DFT results

Within revPBE, wurtzite GaN (space group P63mc) is found to have an electronic permittivity of 6.09. Measurements on it find an electronic permittivity of 5.35 (wurtzite, high-frequency). cubic Rb2SnBr6 was studied in BLYP, where its volume equals 40.6 Å³/atom. Within HISS, olivine LiFePO4 (on the r2SCAN+U structure) is found to have a computed band gap of 5.70 eV. zinc-blende ZnS (space group F-43m) was studied in revPBE+D3, where its longitudinal speed of sound equals 5.34 km/s, its transverse speed of sound equals 2.75 km/s and its Debye temperature equals 338 K. In the lab, ZnS (F-43m) shows a longitudinal speed of sound of 5.38 km/s (sphalerite), a transverse speed of sound of 2.56 km/s (sphalerite, mean value for mineral) and a Debye temperature of 315 K (zincblende). Within PBEsol, MgTe2O5 (space group Pbcn) (remark: of the electrons alone, at long wavelengths) is found to have a refractive index of 2.17 and a birefringence of 0.189. Within r2SCAN0, γ-WO3 is found to have a computed least direct gap of 4.03 eV. Experiment gives WO3 (P21/c) a smallest direct gap of 3.5 eV (direct optical gap, photoelectrochemical). Within PBE0, EuIr2Si2 (space group I4/mmm) is found to have a spin moment of Eu of 6.85 μB. YLF (LiYF4) was studied in rev-vdW-DF2, where its computed least direct gap equals 8.01 eV. Experiment gives it a band gap of 10.3 eV (scheelite, single crystal). Within optB86b-vdW, skutterudite CeRu4Sb12 is found to have a lattice constant a of 9.322 Å. Experiment gives it a = 9.272 Å. Within MS2, marcasite-type RuSb2 (space group Pnnm) is found to have a volume of 21.2 Å³/atom. In experiments on RuSb2 (Pnnm), the volume is 21.05 Å³/atom (diffraction). ilmenite-type NiTiO3 was studied in vdW-DF3-opt2, where its volume equals 10.0 Å³/atom. Experiment gives it a volume of 10.11 Å³/atom (diffraction). Within LDA, CrSb2 (space group Pnnm) (remark: in its own antiferromagnetic order) is found to have a magnetic moment of 0.00 μB/atom. Measurements on CrSb2 (I4/mcm) find a saturation moment per atom of 0.4 μB (saturation moment). Within BEEF-vdW, FeBr2 (space group P-3m1) is found to have a spin moment of Fe of 3.52 μB. In experiments on it, the ordered moment is 3.9 μB (for Fe). UO2 (space group Fm-3m) was studied in r2SCAN, where its cohesive energy equals 7.39 eV per atom. In experiments on it, the cohesive energy is 7.303 eV per atom (heats of formation). Within r2SCANh, matlockite-type BiOBr is found to have a highest phonon at Γ with LO-TO splitting of 536 cm⁻¹. ThOS (space group P4/nmm) (on the r2SCAN structure) was studied in HSE06 with spin-orbit coupling, where its computed least direct gap equals 1.91 eV. In the lab, it shows a band gap of 2.22 eV (single crystal, single-crystal optical absorption). tetragonal Nb5Ge3 was studied in r2SCAN, where its cohesive energy equals 6.00 eV per atom. Tl4Ta2S11 (space group P-1) was studied in OFR2, where its volume equals 25.6 Å³/atom. In the lab, it shows a volume of 25.74 Å³/atom (diffraction). Within DD-RSH-CAM with spin-orbit coupling, demicheleite-(Cl) (BiSCl) (on the r2SCAN+rVV10 structure) is found to have a computed least direct gap of 2.32 eV. Measurements on it find a band gap of 1.89 eV (SbSI type). BaAg2SnS4 (space group I222) was studied in HSE06+D3, where its computed band gap equals 1.26 eV. In the lab, it shows a band gap of 1.77 eV (powder, UV-Vis-NIR diffuse reflectance). L21 Pd2MnSn was studied in HSEsol, where its lattice constant a equals 6.355 Å. As measured, it has a = 6.383 Å (polycrystal, X-ray diffraction). defect chalcopyrite ZnIn2Te4 was studied in r2SCAN+D3, where its formation energy equals -0.48 eV/atom. B1 CsF was studied in optB86b-vdW, where its formation energy equals -2.82 eV/atom. In the lab, it shows a formation enthalpy of -530.8 kJ/mol (B1, 298 K). Within HSE06, diaspore (AlO(OH)) is found to have an elastic constant C33 of 259 GPa, an elastic constant C44 of 99.3 GPa and an elastic constant C66 of 130 GPa.